First-principles data

We ran DFT-PBEsol on half-Heusler LiZnAs [F-43m] and found that its volume is 16.9 Å³ per atom.
When rhombohedral W3TeO12 [R-3] is calculated with MACE-MPA-0 (machine-learned potential), the volume is 13.3 Å³ per atom.
When substitutional Ti on the Sn site in orthorhombic Hf2SnGeO8 [Cmm2] (1 in 4) is calculated with GAM, the substitution energy is -3.20 eV.
We ran r2SCAN+D3(BJ) on Se substituting for S in Sr2SnO2S2 [C2/m] (1 in 8) and found that its calculated widest gap near the Fermi level is 2.854 eV and its calculated gap between filled and empty levels is 2.854 eV.
When Cd substituting for Ga in Ag2GaBO4 [I-4] (1 in 5) is calculated with DFT-r2SCAN, the net spin moment of the cell is 1 μB and the largest spin moment on one atom is 0.086 μB.
When substitutional Zn on the Au site in rhombohedral CsRb2Au3As2 [R-3m] (1 in 12) is calculated with DFT-r2SCAN, the lattice constant a is 6.392 Å, the lattice constant c is 21.03 Å, the mean distance from the doped site to its 2 nearest neighbours is 2.380 Å and the change in volume per atom is -1.248 %.
When L12 Fe3Pt [Pm-3m] is calculated with PET-OMat-S (machine-learned potential), the volume is 13.1 Å³ per atom. In experiments on Fe3Pt (Pm-3m), the volume is 14.49 Å³/atom (diffraction).
We ran DFT-r2SCAN on substitutional Zn on the B site in monoclinic Li3ScB2O6 [P21/c] (1 in 8) and found that its net spin moment of the cell is 1 μB and its largest spin moment on one atom is 0.335 μB.